Computed values

At the r2SCAN+rVV10 level, Y5Ga2Sb2 (Cmce) shows a net spin moment (with spin-orbit coupling) of 0.96 μB per formula unit.
According to r²SCAN, La2Pd2O7 (Fd-3m) has an electron density of states mass of 1.8 m_e, an effective density of conduction states at 300 K of 6e+19 per cm³, a distance to the next conduction band of 0.00 eV, a hole mass of 2.1 m_e, a hole density of states mass of 6.6 m_e and an effective density of valence states at 300 K of 4.3e+20 per cm³.
According to r²SCAN, La2Y2Co (C2/m) has a Curie Weiss temperature of 42 K.
At the r2SCAN+rVV10 level, C9H7Cl2NO (P-1) shows a volume of 10.6 Å³/atom. Experimentally, it has a volume of 11.11 Å³/atom (183 K, diffraction).
At the r²SCAN level, CaNi2Sn2 (C2/m) shows a unscreened plasma energy of free electrons of 4.63 eV, a least unscreened plasma energy over polarisations of 4.20 eV, a lowest plasmon of 13.16 eV, a plasmonic quality −ε1/ε2 at 633 nm of 0.53, a sunlight absorbed by an opaque piece of 40 % and a daylight through a 10 nm film of 45 %.
According to r²SCAN, Pd8Cu2S (Immm) has an interband ε2 (0.5 eV) of 93, an interband ε2 (0.75 eV) of 77, an interband ε2 (1 eV) of 52, an interband ε2 (1.25 eV) of 37, an interband ε2 (1.5 eV) of 25 and an interband ε2 (2 eV) of 18.
At the r2SCAN + spin-orbit coupling level, BiB3S6 (P1) shows a valence spin splitting of 13 meV and a conduction spin splitting of 430 meV.
According to r²SCAN, Hf3Rh2Au3 (P-62m) has a permittivity at 633 nm (ε1) of -1.2 and a permittivity at 633 nm (ε2) of 16.